Q: What does B3LYP give for Zn5HgS3Te3 (P3m1) (on the lattice of Cd5HgS3Te3)?
A: The theoretical E_gap is 0.81 eV.

Task: estimate the HSE06 result for orthorhombic NbInPb₂O₆ (Amm2, #38) (+1% biaxial strain in the (100) plane).
Answer: theoretical direct band gap 3.933 eV

Q: What does r2SCAN give for TiTaNbRu3 (Amm2) (-3.6% biaxial strain in the (010) plane)?
A: The atomic volume is 14.8 Å3/atom.

Task: estimate the optB88-vdW result for Ni2PdSn (Fm-3m).
Answer: enthalpy of formation -0.15 eV atom⁻¹

Q: What does EAM (force field) give for Co4FePt3 (I4/mmm) (+3% biaxial strain in the (001) plane, other dimensions held)?
A: The strain energy Es is 28.95 meV/atom and the mean in-plane stress (negative in compression) is 11.99 GPa.

Task: estimate the PBEsol result for Sr2TiTaO6 (P4/mmm) (+1.5% shear strain between [110] and [001]).
Answer: mean nearest-neighbour distance 2.124 Å, shortest Ta–X distance (X in the first shell) 1.984 Å and longest center-to-vertex distance in the Ta coordination polyhedron 1.986 Å

In experiments on PtSe2 (layered, P-3m1), the C33 is 31.8 GPa (film, low-frequency Raman and coherent phonon spectroscopy).
Q: What does rev-vdW-DF2 give for 1T-PtSe2 (P-3m1)?
A: The arithmetic mean of the Voigt and Reuss shear moduli is 37.16 GPa, the Young's modulus (Voigt–Reuss–Hill average) is 92.36 GPa, the C11 is 177.0 GPa, the C12 is 58.72 GPa, the C13 is 36.98 GPa and the C33 is 46.71 GPa.

Task: estimate the PBEsol result for tetragonal ordered AlP₀.₂₅As₀.₇₅ (P4̄m2, #115).
Answer: lowest zone-centre optic mode frequency (negative when imaginary) 81.26 cm-1, average high-frequency dielectric constant 9.226 and directionally averaged long-wavelength refractive index 3.038

Task: estimate the PBEsol result for CsKCl2 (R-3m) (at 4 GPa).
Answer: atomic volume 30.1 Å3/atom

Q: What does PET-MAD-S 1.6 (machine-learned potential) give for trigonal In₃PAs₂ (P3m1, #156)?
A: The arithmetic mean of the Voigt and Reuss shear moduli is 25.65 GPa, the Young's modulus (Voigt–Reuss–Hill average) is 67.15 GPa, the C11 is 98.86 GPa, the C12 is 41.38 GPa, the C13 is 35.09 GPa and the C33 is 107.0 GPa.

Task: estimate the PET-MAD-S 1.6 (machine-learned potential) result for InGa2P3 (Imm2) (+2% biaxial strain in the (001) plane).
Answer: strain energy Es 5.965 meV/atom and mean in-plane stress (negative in compression) 2.129 GPa

Task: estimate the HSE06@PBE result for Rb2MgZnF6 (P4/mmm).
Answer: theoretical direct band gap 8.206 eV

Q: What does PBEsol give for trigonal LuLaO₃ (P3m1, #156) (+1% biaxial strain in the (0001) plane) (remark: without LO-TO splitting)?
A: The top zone-centre optical mode is 517 cm-1.

Q: What does SCAN give for Ru (remark: doubtful)?
A: The average vF is 6.894 10⁵ m/s.

Q: What does LDA give for ZnSiN2 (R3m) (+1.6% biaxial strain in the (0001) plane)?
A: The strain energy Es is 6.343 meV/atom and the mean in-plane stress (negative in compression) is 6.630 GPa.

Task: estimate the PBEsol result for rhombohedral ordered Sn₀.₂Si₀.₈ (R3m, #160) (+2.4% biaxial strain in the (0001) plane).
Answer: strain energy Es 12.85 meV/atom and mean in-plane stress (negative in compression) 3.741 GPa